DFT results

## KLiSO<sub>4</sub> in P6<sub>3</sub>, V<sub>O</sub><sup>×</sup> (2-fold site), 42-atom supercell
DFT-HSE06 results
calculated width of the largest electronic gap close to E<sub>F</sub>: 5.956 eV
calculated highest occupied to lowest unoccupied eigenvalue gap: 5.956 eV

## WV<sub>2</sub>O<sub>6</sub> in P4<sub>2</sub>/mnm, Ir<sub>V</sub>, 1-in-8 replacement
vdW-DF2 results
density of states within about 0.4 eV of the Fermi energy: 0.420 states/eV per atom
near-E<sub>F</sub> spin polarization: 81.47 %
net spin magnetization integrated over the cell: 13.8 μ_B
largest single-site spin moment (m<sub>max</sub>): 1.742 μ_B

## LaRhGa in P6<sub>3</sub>/mmc
DFT-HSE06 results
density of states within about 0.2 eV of the Fermi energy: 0.550 states/eV per atom

## Co<sub>3</sub>Ni<sub>5</sub> in Cmmm, Au<sub>Ni</sub> (site 3 of 3), 1-in-20 replacement
DFT-r2SCAN results
remark: doubtful: it includes the strain energy of another functional's geometry
substitution energy: 0.81 eV

## Hf<sub>5</sub>NbFe<sub>4</sub> in P4/mmm
PET-OMat-S (machine-learned potential) results
C<sub>44</sub>: 63.44 GPa
Poisson's ratio (Hill): 0.305
polycrystalline longitudinal elastic wave velocity v<sub>l</sub>: 4.520 km/s
transverse elastic wave velocity in the polycrystal: 2.393 km/s
Debye temperature from elastic constants: 313.7 K

## LaPt2B2C in I4/mmm, (100) surface, 3.8 Å film
PET-MAD-S 1.6 (machine-learned potential) results
surface energy per unit area: 1.77 J m⁻²

## MgNi<sub>2</sub>SbO<sub>6</sub> in R3, Pd<sub>Ni</sub> (site 2 of 2), 1-in-8 replacement
DFT-r2SCAN results
density of states within about 0.4 eV of the Fermi energy: 0.150 states/eV per atom
near-E<sub>F</sub> spin polarization: 95.86 %
net spin magnetization integrated over the cell: 12 μ_B
largest single-site spin moment (m<sub>max</sub>): 1.495 μ_B

## TaW<sub>2</sub>Sn in Ama2
DFT-HSE06 results
remark: doubtful: it includes the strain energy of another functional's geometry
mixing enthalpy with respect to Pm-3n W<sub>3</sub>Sn and Pm-3n Ta<sub>3</sub>Sn: -80.44 meV atom⁻¹

## ScIn<sub>6</sub>AlN<sub>8</sub> in C2/m, Pb<sub>In</sub> (site 2 of 3), 1-in-12 replacement
DFT-HSE06 results
calculated highest occupied to lowest unoccupied eigenvalue gap: 0.000 eV

## Ba<sub>2</sub>CuN<sub>2</sub> in I4/mmm
DFT-HSE06 results
remark: doubtful: it includes the strain energy of another functional's geometry
formation energy per atom: -0.20 eV/atom

## Cu2MnGeSe4 in Pmn21, neutral Ge vacancy, 32-atom cell, from the pure elements
DFT-PBEsol results
defect formation energy: 1.63 eV

## LaIn<sub>3</sub>Bi<sub>2</sub>(001) surface in C2/c, 18.4 Å thick film
DFT-r2SCAN results
calculated E<sub>g</sub>: 0.00 eV

## Na2Mn3Cl8 in R-3m, Br substituting for Cl (3-fold site), 1 in 16
PBEsol+DMFT results
long-time d-shell moment in the paramagnet (maximum over sites): 4.876 μ_B
max. d-shell μ<sub>inst</sub>: 4.888 μ_B

## Pt<sub>2</sub>AuGa<sub>2</sub>(100) surface in P4/mbm, 7.4 Å thick film
DFT-PBEsol results
vacuum work function: 5.09 eV

## coldwellite (Pd<sub>3</sub>Ag<sub>2</sub>S)
DFT-r2SCAN results
a-axis lattice constant: 7.287 Å
lab value: a = 7.229 Å (single crystal, 293 K, single-crystal X-ray diffraction)

## TaV<sub>5</sub>W<sub>6</sub>(001) surface in Immm, 19.6 Å thick film
DFT-PBEsol results
surface energy per unit area: 3.25 J m⁻²